At the vdW-DF3-opt2 level, Y3Sc(OH)12 (Pm, monoclinic) shows a volume of 8.3 Å³ per atom. According to r2SCAN meta-GGA, LaGa3O3 (Pc, monoclinic) has a volume of 14.1 Å³ per atom. According to r2SCAN+rVV10, BiCuNi2O4 (P21/m, monoclinic) (without spin polarization) has a volume of 11.6 Å³ per atom. According to r2SCAN+rVV10, chalcopyrite BeGeAs2 has a volume of 19.6 Å³ per atom. According to r2SCAN meta-GGA, ZnNbF6 (P63/mmc, hexagonal) has a volume of 16.0 Å³ per atom. At the r2SCAN+U level, SrLaCoSbO6 (R3, rhombohedral) shows a volume of 12.8 Å³ per atom. According to r2SCAN meta-GGA, Hf7Ta12Sn17 (Fmmm, orthorhombic) (without spin polarization) has a volume of 20.9 Å³ per atom. At the r2SCAN+U level, antimony pentoxide (C2/c, monoclinic) shows a volume of 11.5 Å³ per atom. Measurements on Sb2O5 (C2/c) find a volume of 11.37 Å³/atom (diffraction). According to r2SCAN meta-GGA, BaIr2S4 (P21/m) (no spin) has a volume of 22.6 Å³ per atom. According to r2SCAN meta-GGA, W3Re2B4C3 (R3m) has a volume of 9.7 Å³ per atom. According to r2SCAN meta-GGA, Ag5Au3Si2 (P21/m, monoclinic) has a volume of 18.0 Å³ per atom. According to r2SCAN meta-GGA, VAl4C4 (P21/m, monoclinic) has a volume of 11.0 Å³ per atom. According to r2SCAN+rVV10, AgBi2Te4 (Cm, monoclinic) has a volume of 31.5 Å³ per atom. According to r2SCAN meta-GGA, Ba2Ni17 (R-3m, rhombohedral) has a volume of 13.3 Å³ per atom. According to HSE06 hybrid DFT, Na2S5 (Pccn) (no spin) has a volume of 25.8 Å³ per atom. Measurements on Na2S5 (Pnma) find a volume of 23.19 Å³/atom (diffraction). At the r2SCAN meta-GGA level, Nb3CrFe2C (Fd-3m) shows a volume of 13.6 Å³ per atom.